According to PBEsol, Cs2ZnF4 (space group I4/mmm) (on the lattice of Fr2ZnF4) (remark: without LO-TO splitting) has a top zone-centre optical mode of 382 1/cm. According to GFN1-xTB (tight binding), Si (space group Ia-3) (+3% uniaxial strain along [001], other dimensions held) (remark: without LO-TO splitting) has a top zone-centre optical mode of 364 1/cm. Measurements on unstrained Si (diamond, Fd-3m) find a highest zone-centre phonon of 519.5 cm⁻¹ (Raman). At the r2SCAN level, CdZnGe2Bi4 (space group I-4) (remark: without LO-TO splitting) shows a top zone-centre optical mode of 187 1/cm. According to r2SCAN, RbCaAt₃ (space group P6₃/mmc, no. 194) (lattice parameters set to CsCaAt₃ values) (remark: without LO-TO splitting) has a top zone-centre optical mode of 224 1/cm. At the PBEsol level, RbBeSb (space group P-6m2) (remark: without LO-TO splitting) shows a top zone-centre optical mode of 495 1/cm. According to HSE06, BaTa2Se6 (space group P-31m) (remark: without LO-TO splitting) has a top zone-centre optical mode of 234 1/cm. According to PBEsol, CsLuSTe (space group R3m) (remark: without LO-TO splitting) has a top zone-centre optical mode of 222 1/cm. According to PBEsol, ZrVCu (space group Imma, no. 74) (remark: without LO-TO splitting) has a top zone-centre optical mode of 287 1/cm. At the r2SCAN level, CaAg₂Sn₃ (space group P6/mmm, no. 191) (lattice parameters set to BaAg₂Sn₃ values) (remark: without LO-TO splitting) shows a top zone-centre optical mode of 148 1/cm. At the r2SCAN level, CdZn6Se7 (space group R3m) (remark: without LO-TO splitting) shows a top zone-centre optical mode of 244 1/cm. At the PET-OMAD-S (machine-learned potential) level, hexagonal rhodium monoboride (remark: without LO-TO splitting) shows a top zone-centre optical mode of 572 1/cm. At the PET-OMat-S (machine-learned potential) level, K₆O₂S (space group P3̄1m, no. 162) (remark: without LO-TO splitting) shows a top zone-centre optical mode of 277 1/cm. According to MACE-MPA-0 (machine-learned potential), GdSnN (space group P4/nmm, no. 129) (remark: without LO-TO splitting) has a top zone-centre optical mode of 480 1/cm. At the LDA level, sulfurous anhydride (SO₂) (space group Aea2, no. 41) (under 2 GPa pressure) (remark: without LO-TO splitting) shows a top zone-centre optical mode of 1219 1/cm. In experiments on SO2 (Aea2) at ambient pressure, the highest zone-centre phonon is 1322 cm⁻¹ (infrared absorption). According to PBEsol, HgZn5S5Se (space group P3m1) (remark: without LO-TO splitting) has a top zone-centre optical mode of 337 1/cm. At the PBEsol level, RbK₃Na₂P₂ (space group P3m1, no. 156) (lattice parameters set to RbK₃Na₂As₂ values) (remark: without LO-TO splitting) shows a top zone-centre optical mode of 166 1/cm.